Calculated properties

GGA-PBEsol gives monoclinic ordered Ga₀.₅In₀.₅N (space group No. 12) a calculated VBM–CBM gap of 0.43 eV. In experiments on Ga0.5In0.5N (alloy, wurtzite, P63mc), the band gap is 1.75 eV (film, 295 K, optical absorption).
rev-vdW-DF2 gives h-BN (+1.6% uniaxial strain along [11-20], other dimensions held) a mean distance to the closest neighbouring atom of 1.453 Å, a smallest first-neighbour distance of nitrogen of 1.453 Å and a maximum first-shell N–neighbour separation r_max of 1.464 Å.